Comparing methods with experiment: band gap

### La3Pd5Si (Imma)
| source | value | notes |
|---|---|---|
| r2SCAN+rVV10 | 0.00 eV | calculated |
| r2SCAN meta-GGA | 0.00 eV | calculated |
| measured | 0 eV | a metal, no gap |

### CuTaS3 (Pnma)
| source | value | notes |
|---|---|---|
| r2SCAN meta-GGA | 0.61 eV | calculated |
| DFT (PBEsol) | 0.33 eV | calculated |
| HSE06 hybrid DFT | 1.13 eV | calculated |
| measured | 1.0 eV | optical gap, roughly, at an unstated temperature, by diffuse reflectance, on a powder |
| measured | 1.24 eV | photoluminescence |

### tetradymite Bi2Te2S (R-3m)
| source | value | notes |
|---|---|---|
| HSE06 hybrid DFT | 1.00 eV | calculated |
| DFT (PBE) | 0.66 eV | calculated |
| r2SCAN meta-GGA | 0.82 eV | calculated |
| measured | 0.22 eV | polycrystal, from the Seebeck coefficient against temperature |

### AgC4NH3I (P-1)
| source | value | notes |
|---|---|---|
| HSE06 hybrid DFT | 2.58 eV | calculated |
| r2SCAN+rVV10 | 1.77 eV | calculated |
| measured | 2.92 eV | optical gap, powder, diffuse reflectance |

### CaTl3 (Pm-3m)
| source | value | notes |
|---|---|---|
| DFT (PBE) | 0.00 eV | calculated |
| DFT (PBEsol) | 0.00 eV | calculated |
| DFT-LDA | 0.00 eV | calculated |
| measured | 0 eV | a metal, no gap |

### spinel NiCo2S4
| source | value | notes |
|---|---|---|
| DFT (PBE) | 0.00 eV | calculated |
| DFT-LDA | 0.00 eV | calculated |
| r2SCAN meta-GGA | 0.00 eV | calculated |
| measured | 0 eV | spinel, metallic, no gap |

### MgSiO3 (Pbca)
| source | value | notes |
|---|---|---|
| DSH | 8.79 eV | calculated |
| r2SCAN meta-GGA | 5.69 eV | calculated |
| HSE06 hybrid DFT | 6.77 eV | calculated |
| measured | 8.8 eV | enstatite, 300 K, normal-incidence specular reflectance |

### RbTiO(PO4) (Pna21)
| source | value | notes |
|---|---|---|
| DFT (PBE) | 3.10 eV | calculated |
| DFT-LDA | 3.25 eV | calculated |
| HSE06 hybrid DFT | 4.82 eV | calculated |
| measured | 3.35 eV | optical gap, along b, polarized transmission |
| measured | 3.22 eV | optical gap, along c, polarized transmission |

### W2B (I4/mcm)
| source | value | notes |
|---|---|---|
| DFT (PBEsol) | 0.00 eV | calculated |
| DFT (PBE) | 0.00 eV | calculated |
| HSE06 hybrid DFT | 0.00 eV | calculated |
| measured | 0 eV | a metal, no gap |

### langasite-type La3Ga5SnO14
| source | value | notes |
|---|---|---|
| GW (G0W0@r2SCAN) | 5.47 eV | calculated |
| HSE06 hybrid DFT | 5.20 eV | calculated |
| r2SCAN meta-GGA | 4.12 eV | calculated |
| measured | 4.6 eV | UV-vis absorption edge |

### HgCr2Se4 (Fd-3m)
| source | value | notes |
|---|---|---|
| DFT (PBE) | 0.00 eV | calculated |
| r2SCAN meta-GGA | 0.00 eV | calculated |
| DFT-LDA | 0.00 eV | calculated |
| measured | 0.44 eV | spinel, 78 K, optical measurements |

### tetragonal BaTiO3 (P4mm)
| source | value | notes |
|---|---|---|
| DFT (PBE) | 1.82 eV | calculated |
| PBE0 | 4.00 eV | calculated |
| GW (G0W0@LDA) | 3.39 eV | calculated |
| measured | 3.05 eV | ceramic, 298 K |